First-principles data

Sc2GeSb2Te7 (space group P-3m1, No. 164), biaxial ε∥ = -1%, (0001) plane | B3PW91 | calculated smallest direct gap 1.308 eV
SnW2S3Se3 (space group Cm, No. 8), biaxial ε∥ = -0.8%, (001) plane | optB88-vdW | calculated smallest direct gap 0.552 eV
cubic antiperovskite Mg3NSb | TASK | calculated smallest direct gap 2.155 eV [measured: Mg3NSb (Pm-3m): smallest direct gap = 1.3 eV (film, 295 K, optical absorption onset)]
Ga3In2BAs6 (space group Pmm2, No. 25) | HSE06 | calculated smallest direct gap 0.722 eV | hole mass (harmonic mean over directions) 0.137 m_e
Sc2C3N6 (space group C2/m, No. 12) | HSE06 | calculated smallest direct gap 3.314 eV
AlBNP (space group Pmc21), +3% biaxial strain in the (001) plane | HSE12s | calculated smallest direct gap 1.316 eV
CuYCaS3 (space group C2/m, No. 12) | HSE06 | calculated smallest direct gap 1.631 eV
ZnSiPAs (space group I2_12_12_1, No. 24) | ωB97X | calculated smallest direct gap 6.182 eV
stannite CdCu2SiTe4 | r²SCAN | calculated smallest direct gap 0.741 eV
Ba2LaNbO6 (space group R-3), on the lattice of Ba2LaBiO6 | revTPSS | calculated smallest direct gap 3.081 eV
BaZnO2 (space group R-3m), at 1 GPa | HSE06 | calculated smallest direct gap 4.652 eV
PbSiO4 (space group Cmmm, No. 65), constrained to the SnSiO4 lattice | vdW-DF2 | calculated smallest direct gap 0.958 eV